Computed values

| Formula | Space group | System | Functional | Remark | Result | measured |
|---|---|---|---|---|---|---|
| orthorhombic germanium monosulfide | #62 | 2D slab, N = 3 layers | DFT (r2SCAN) | - | ionization potential 5.10 eV | GeS (orthorhombic layered, Pnma): ionisation energy = 5.74 eV (XPS) |
| Si5C3 | #8 | - | DFT-PBEsol | - | formation energy per atom 0.33 eV/atom | - |
| MnFeB2 | #26 | (010) surface plane, 12.1-Å-thick slab | MACE-MPA-0 (machine-learned potential) | - | E_surf 2.74 J/m² | - |
| Ga3AlP3As | #160 | (11-20) surface plane, 9.7-Å-thick slab | DFT-PBEsol | - | ionization potential 5.30 eV | - |
| B11 TiAg | - | (110) surface plane, 6.1-Å-thick slab | WC | doubtful: it includes the strain energy of another functional's geometry | E_surf 1.82 J/m² | - |
| TiMo | #65 | (010) surface plane, 11.5-Å-thick slab | WC | - | DOS within ~0.2 eV of E_F 1.109 states/eV per atom | - |
| WMoTeSe3 | - | sheet | DFT-PBEsol | - | conduction band minimum below the vacuum level 3.64 eV | - |
| Ga5AlAs6 | #146 | Al_As[0] (site 3 of 4), 48-atom supercell, referenced to the pure elements | DFT (r2SCAN) | doubtful: it includes the strain energy of another functional's geometry | defect formation enthalpy ΔH_f 3.17 eV | - |
| W3Ru3AlSi2 | P-62m | - | DFT (r2SCAN) | - | calculated bandgap energy 0.00 eV | - |
| ZrO2 | Pca21 | (100) surface, 10.5 Å film | HSE06@PBE | - | calculated bandgap energy 5.45 eV | bulk ZrO2 (phase not stated): band gap = 5.7 eV (approximate) |
| HfPdSi | #62 | - | DFT-PBEsol | - | calculated energy gap between occupied and unoccupied states 0.000 eV | - |
| K3B2Nb3O12 | P-62m | - | MACE-MPA-0 (machine-learned potential) | - | V/N 13.7 Å3/atom | volume = 13.29 Å³/atom (diffraction) |